First-principles data

Task: estimate the SevenNet-l3i5+D3(BJ) (machine-learned potential) result for LiBiO₂ (R3̄m) (remark: without LO-TO splitting).
Answer: highest phonon wavenumber at q = 0 (without LO–TO splitting) 457 1/cm

Q: What does PBE+D3(BJ) give for SnWS4 (Cm)?
A: The Sn-site bond length averaged over the 6 nearest neighbours is 2.669 Å.

Task: estimate the HSE06 hybrid DFT result for an isolated sheet of ordered W₀.₅Mo₀.₅O₃ (-2% in-plane biaxial strain) (remark: doubtful).
Answer: ionization energy 9.74 eV

Q: What does WC give for VWN₂ (Pmm2) ((001) biaxial strain, ε_∥ = +2.4%, ε_⊥ = 0)?
A: The density of states N(E) averaged over approximately E_F ± 0.2 eV is 0.501 states/eV per atom.

Q: What does SevenNet-l3i5 (machine-learned potential) give for Fe₅Co₄Pt (P4/mmm)?
A: The K_0 is 211 GPa.

Task: estimate the HSE06+D3(BJ) result for ordered InP₀.₅As₀.₅ (R3m).
Answer: calculated direct band gap 0.827 eV

Task: estimate the DFT (PBEsol) result for Sn₄GeSi₇ (Pm) ((001) biaxial strain, ε_∥ = -3%, ε_⊥ = 0).
Answer: average nearest-neighbor distance 2.385 Å, minimum first-shell coordination distance d_min of Ge 2.383 Å and longest Ge–neighbour distance in the first coordination sphere 2.587 Å

Measurements on unstrained LaPb3 (Pm-3m) find a band gap of 0 eV (a metal, no gap).
Q: What does r2SCAN meta-GGA give for L12 LaPb₃ (Pm3̄m) ((001) plane strained biaxially by +1%)?
A: The calculated E_g is 0.00 eV.

Measurements on Sr2OI2 (Ibam) find a volume of 31.09 Å³/atom (173 K, diffraction).
Task: estimate the SevenNet-0 (machine-learned potential) result for Sr₂OI₂ (Cmmm).
Answer: volume 31.6 Å3/atom

Task: estimate the DFT (PBEsol) result for Na₂Sb₄O₁₁ (R3̄c) ((101̄0) biaxial strain, ε_∥ = +2%, ε_⊥ = 0).
Answer: calculated direct band gap 0.522 eV

Task: estimate the optB88-vdW result for GeBiSbS4 (I-4m2).
Answer: volume 24.3 Å3/atom

Task: estimate the LAK result for Pb3Si5C4Ge4 (P3m1) (at 5 GPa).
Answer: density of states N(E) averaged over approximately E_F ± 0.4 eV 0.145 states/eV per atom